Formula, Space group, System, Functional, Remark, Result, experiment
1T-hafnium disulfide, -, "ε_[1-100] = +1.2%, uniaxial", r2SCAN+D3(BJ), -, lattice parameter a 3.651 Å; c-axis lattice parameter 5.852 Å; ρ 6.008 g/cm3; average nearest-neighbor distance 2.535 Å; shortest center-to-vertex distance in the Hf coordination polyhedron 2.535 Å; d_max from Hf to its first coordination shell 2.545 Å, "unstrained HfS2 (1T layered, P-3m1): a = 3.63, c = 5.86 Å; unstrained HfS2 (P-3m1): density = 6.03 g/cm³"
RuCuTi2, Fm-3m, fixed RuCuAl2 cell, LDA, -, density of states within about 0.2 eV of the Fermi energy 0.745 states/eV per atom; Fermi-surface average of v_F 3.579 10⁵ m/s, -
Ti2VC3, P-3m1, -, PET-OMAD-S (machine-learned potential), -, single-crystal elastic constant C44 185.0 GPa; ν_VRH 0.233; polycrystalline longitudinal sound velocity 9.342 km s⁻¹; transverse acoustic velocity v_T in polycrystalline form 5.511 km s⁻¹; Debye temperature from elastic constants 859.8 K, -
Sn2GeSi, P-4m2, -, PBEsol, -, "single-crystal elastic constant C44 42.03 GPa; ν_VRH 0.250; theoretical Vickers hardness (H_v, empirical model) 5.053 GPa; polycrystalline longitudinal sound velocity 4.461 km s⁻¹; transverse acoustic velocity v_T in polycrystalline form 2.575 km s⁻¹; Debye temperature from elastic constants 280.9 K", -
Cd3HgS2Se2, R3m, +3% (10-10) biaxial strain, Stillinger-Weber (force field), -, energy difference ΔE with respect to the unstrained lattice 16.01 meV per atom; mean in-plane stress (negative in compression) 3.164 GPa, -
Sc4PAs3, Cmmm, -, HSE06, -, atomic volume 20.0 Å^3/atom, -
BaSrPCl, R3m, -, PBEsol, doubtful, ε(0) 15.2, -
NbPt2, I4/mmm, -, SCAN, -, atomic volume 16.0 Å^3/atom, NbPt2 (Immm): volume = 15.60 Å³/atom (diffraction)
RuIrCuAl3, P2/m, -, HSE06, doubtful: it includes the strain energy of another functional's geometry, formation energy per atom -0.54 eV/atom, -
RuCoNiAl3, P4mm, -2% biaxial strain in the (001) plane, HSE06, -, density of states within about 0.2 eV of the Fermi energy 0.216 states/eV per atom; energy difference ΔE with respect to the unstrained lattice 12.22 meV per atom; mean in-plane stress (negative in compression) -8.275 GPa, -
TaPd, P4/mmm, -, r2SCAN, -, density of states within about 0.4 eV of the Fermi energy 0.673 states/eV per atom; highest Γ-point phonon frequency of the simulation cell 214.7 1/cm, -
Al2P, C2/m, -, r2SCAN, -, calculated band gap E_g 0.00 eV, -